Computed values

Formula	Symmetry	Case	measured	Method	Remark	Computed E_gap [eV]
ZnCuO2	P-6m2	-	-	HSE06 hybrid DFT	-	0.00
ordered GeS0.5Se1.5	C2	+0.8% strain applied along the [001] axis	-	PBE+D3	-	1.78
lanthanum tantalate	P-4m2	-	-	PBEsol0	-	4.21
Ca3GeS	Imma	-	-	r2SCAN meta-GGA	-	0.91
TiHfSr3O7	I4mm	-	-	MS2	-	2.22
TaLu2PO8	Cm	-	-	HSE06+D3(BJ)	-	4.47
B-tantalum pentoxide	-	+1.2% (001) biaxial strain	unstrained Ta2O5 (phase not stated): band gap = 4.0 eV	HSE06@PBE	-	4.92
Ge2SiN4	P2_1/m	under uniaxial strain of +3% in the [001] direction, other dimensions fixed	-	PBE0@PBE	-	4.48
ordered Zn0.5Cd0.5Se	P3m1	-	Zn0.5Cd0.5Se (alloy, F-43m): band gap = 2.1 eV (experimental value quoted from Adachi's 2009 compilation)	HSE06 hybrid DFT	-	1.83
K6Si2O7	P2_1/c	P = 4 GPa	-	PBE+D3	-	4.14
KScBr4	Cmmm	-	-	DFT (PBEsol)	-	2.37
TaNbSe5	Pmm2	-	-	PBE0@PBE	-	1.89
InAlN2	P3m1	+3% uniaxial strain along [0001]	Al0.5In0.5N (alloy, wurtzite, P63mc): optical gap = 2.56 eV (film, sputtered on sapphire, degenerate n-type 10^20-10^21 cm-3, Burstein-Moss shifted)	HSE06 hybrid DFT	-	1.47
rock-salt silver iodide	-	-	AgI (wurtzite, P63mc): band gap = 2.8 eV (300 K)	revPBE	-	1.14
KScPb2O6	Amm2	-	-	PW91	-	0.00
InSbS3	C2/m	-	-	HSE06@PBE	-	1.66
Al3In2Y3N8	Cm	-2.4% (001) biaxial strain	-	HSE06@PBE	-	2.41
La2PtAu	Amm2	-	-	AM05	-	0.00
Bi2Mg2Ca	P-3m1	+1% strain applied along the [1-100] axis	-	r2SCAN0	-	1.93
monoclinic Cu2GeS3	Cc	-	band gap = 1.59 eV (exciton photoluminescence)	DFT (PBEsol)	doubtful: the gap is so narrow that the bands may be crossed or inverted	0.13
Pb3Se2Te	C2/m	+2% (001) biaxial strain	-	DFT-LDA	-	0.00
diamond (carbon)	-	P = 1.5 GPa	C (diamond, Fd-3m) at ambient pressure: band gap = 5.5 eV (298 K)	DFT (PBE)	-	4.21
rock-salt lanthanum phosphide	Fm-3m	-1.2% (001) biaxial strain	-	DFT (PBE)	-	0.00
MgZnO2	P3m1	+1.5% uniaxial strain along [0001]	MgZnO2 (alloy, P63mc): band gap = 4.5 eV (film)	HSE06@PBE	-	3.54